| Crystal | Symmetry | System | Functional | Remark | Result | measured |
|---|---|---|---|---|---|---|
| magnesium cadmium zinc sulfide MgCdZn2S4 | I-4 | - | r²SCAN+rVV10 | - | volume 21.4 Å^3/atom | - |
| CdCu2GeTeS3 | Cm | Fe_Ge | r²SCAN, against HSE06's band edges | - | donor ionization energy 1.18 eV; acceptor level above the VBM 0.13 eV; deepest defect level measured from the nearest band edge 0.13 eV | - |
| Ag7ZnP8O28 | C2 | - | DFT (r2SCAN) | the magnetic order is undecided | highest magnetic moment on any atom 0.46 Bohr magnetons; Js 0.02 T | - |
| enargite-type Cu3PS4 | - | - | DFT (r2SCAN) | - | volume 17.1 Å^3/atom | volume = 17.52 Å³/atom (diffraction) |
| strontium chromium tantalum oxide Sr2CrTaO6 | Fm-3m | - | hybrid DFT (HSE06) | - | formation energy per atom -2.98 eV/atom | - |
| strontium manganese nitride SrMnN2 | P2_1/c | - | DFT (r2SCAN) | - | G 28 GPa; modulus of elasticity in tension 76 GPa | - |
| potassium ruthenium phosphide KRuP | P4/nmm | - | r²SCAN+rVV10 | - | magnetic moment per atom 0.00 μ_B/atom | - |
| barium gold silicide BaAu3Si2 | C2/m | - | DFT (r2SCAN) | - | formation energy per atom -0.49 eV/atom | - |
| Ir-Ga compound Ir2Ga5 | C2/c | (20-1) slab | DFT (r2SCAN) | - | vacuum work function 4.53 eV | - |
| Cr2TeO6 | P42/mnm | neutral O vacancy, O-rich | r²SCAN+U | - | defect formation energy 3.71 eV | - |
| C54 TiSi2 | - | (111) slab | DFT (r2SCAN) | on (111), C next to Ti, H to Si and Ti | r2SCAN CH4(g) dissociative chemisorption barrier 1.602 eV; CH4 dissociation TS energy (r2SCAN) 1.60 eV | - |
| In2CdGeAs4 | I-42m | (211) slab | DFT (r2SCAN) | - | surface energy per unit area 0.65 J/m^2 | - |
| Ni5Pt7 | C2/m | interstitial C | DFT (r2SCAN) | - | binding energy for single-C insertion -1.25 eV; relaxation volume Ω_rel of an interstitial carbon atom 6.2 Å³; net cell magnetic moment change ΔM for one added C atom -2.97 Bohr magnetons | - |
| iron gallium boride Fe6GaB2 | Immm | O_i | DFT (r2SCAN) | - | binding energy for single-O insertion 0.80 eV; relaxation volume Ω_rel of an interstitial oxygen atom 9.8 Å³; net cell magnetic moment change ΔM for one added O atom 0.85 Bohr magnetons | - |
| sodium nickel oxide Na2Ni3O5 | P-1 | - | r²SCAN+U+rVV10 | - | G 82 GPa; modulus of elasticity in tension 204 GPa | - |
| Zr-V-Mo compound ZrVMo | Imma | - | DFT (r2SCAN) | - | elongation of the Wulff shape 1.01; flatness of the Wulff polyhedron 1.03; weighted surface energy γ̄ (Wulff shape) 2.44 J/m^2; formation energy of a 5 nm nanoparticle 0.225 eV/atom; ECS sphericity 0.97 | - |